Task: estimate the DFT (PBEsol) result for LiAuAgPO4 (space group I-4) (remark: doubtful: the cell and its end members may not have kept one structure).
Answer: ΔH_mix relative to Ag2LiPO4 (I-4) and Au2LiPO4 (I-4) 2.863 meV atom⁻¹

Q: What does hybrid DFT (HSE06) give for Zr4CoPd (space group P4/mcc)?
A: The mean density of states in a window of roughly ±0.4 eV centred on EF is 0.814 states/eV per atom.

Q: What does MACE-MPA-0+D3(BJ) (machine-learned potential) give for neutral H at an interstitial site (H_i) in CaCl2-type PtO2 (24-atom cell, O-rich) (remark: doubtful)?
A: The formation energy E_f is -1.20 eV.

Task: estimate the optB86b-vdW result for a (100) film of Ru4Ni3 (about 8 Å thick ({221} on the underlying cubic axes), with Ir for the outermost Ru).
Answer: work function Φ 5.06 eV

Q: What does DFT (PBEsol) give for a (010) slab of PtCo3Fe (space group P21/m) (5.4 Å film)?
A: The surface formation energy is 2.65 J/m².

Q: What does MS-PBEl give for a neutral Cu vacancy (VCu) (11-fold site) in Cu7Ni2 (space group P-62m) (27-atom cell)?
A: The mean density of states in a window of roughly ±0.4 eV centred on EF is 0.690 states/eV per atom.

Task: estimate the PET-OMAD-S (machine-learned potential) result for Al3Pt2Rh (space group P4/mmm).
Answer: Hill-averaged shear modulus GH 47.43 GPa, Young's modulus (Voigt–Reuss–Hill average) 131.3 GPa, elastic tensor component C11 214.8 GPa, elastic tensor component C12 185.1 GPa, elastic tensor component C13 171.1 GPa and elastic tensor component C33 218.1 GPa

Task: estimate the MACE-MPA-0 (machine-learned potential) result for Ag4Au3Mg2 (space group C2/m).
Answer: mean atomic volume 18.0 Å³ per atom

Q: What does hybrid DFT (HSE06) give for TlSe-type KInS2 (space group I4/mcm)?
A: The mean atomic volume is 26.1 Å³ per atom.
Measurements on KInS2 (C2/c) find a volume of 27.91 Å³/atom (diffraction).

Q: What does HSE06+D3(BJ) give for a Ti dopant on an Al site (TiAl) (next to 1 Cl) in Al2Te2ClI (space group Cm) (1 in 12) (remark: doubtful: it includes the strain energy of another functional's geometry)?
A: The substitution energy E_sub is -0.21 eV.

Q: What does DFT (PBEsol) give for a (001) slab of SnN2 (space group Pa-3) (10.2 Å film)?
A: The surface formation energy is 1.51 J/m².

Q: What does MS1 give for a neutral Al-on-Nb antisite in NbWAlC (space group P-3m1) (32-atom cell, from the pure elements) (remark: doubtful: it includes the strain energy of another functional's geometry)?
A: The formation energy E_f is 1.52 eV.

Q: What does SevenNet-l3i5 (machine-learned potential) give for Ge substituting for Ga in MnAu2Ga (space group Fm-3m) (1 in 8)?
A: The substitution energy E_sub is 0.60 eV.

Task: estimate the hybrid DFT (HSE06) result for a (100) slab of Be2RaP2 (space group I4/mmm) (7.5 Å film).
Answer: calculated Eg (direct) 0.946 eV

Q: What does hybrid DFT (HSE06) give for a (11-20) slab of Bi2ZnO6 (space group P-31m) (10.9 Å film)?
A: The calculated band gap is 1.99 eV.
Experimentally, bulk Bi2ZnO6 (P42/mnm) has a band gap of 1.7 eV (powder, optical band gap).

Q: What does DFT-LDA give for Al2V3C (space group P4132) (remark: doubtful: it includes the strain energy of another functional's geometry)?
A: The formation energy is -0.45 eV atom⁻¹.

Task: estimate the DFT (r2SCAN) result for the (100) surface of NbW4Mo (space group C2/m) (11.7 Å film).
Answer: mean density of states in a window of roughly ±0.2 eV centred on EF 0.614 states/eV per atom

Task: estimate the optPBE-vdW result for the (001) surface of AuInTe2 (space group I-42m) (13.8 Å film) (remark: doubtful: it includes the strain energy of another functional's geometry).
Answer: surface formation energy 0.16 J/m²

Q: What does DFT (r2SCAN) give for a (010) slab of SnPb4Se4Te (space group Cm) (4.3 Å film)?
A: The ionization energy is 4.74 eV.

Task: estimate the DFT (r2SCAN) result for neutral antisite Zn on the Si sublattice (ZnSi) in ZnCu2SiSe3Te (space group Cm) (32-atom cell, from the pure elements).
Answer: formation energy E_f -0.20 eV

Task: estimate the Stillinger-Weber (force field) result for HgZn2S2Se (space group P3m1).
Answer: bulk elastic modulus 77 GPa

Q: What does hybrid DFT (HSE06) give for BiCaS2Cl (space group C2/m)?
A: The calculated band gap is 2.80 eV.

Q: What does hybrid DFT (HSE06) give for AuLaSi (space group P-6m2) (remark: doubtful: it includes the strain energy of another functional's geometry)?
A: The formation energy is -0.91 eV atom⁻¹.

Q: What does SevenNet-l3i5 (machine-learned potential) give for AlAg4 (space group I4/m)?
A: The elastic tensor component C44 is 20.19 GPa, the Hill-averaged Poisson ratio is 0.423, the longitudinal wave velocity of the polycrystalline aggregate is 3.560 km s⁻¹, the transverse acoustic velocity vT in polycrystalline form is 1.297 km s⁻¹ and the Debye temperature from elastic wave velocities is 169.1 K.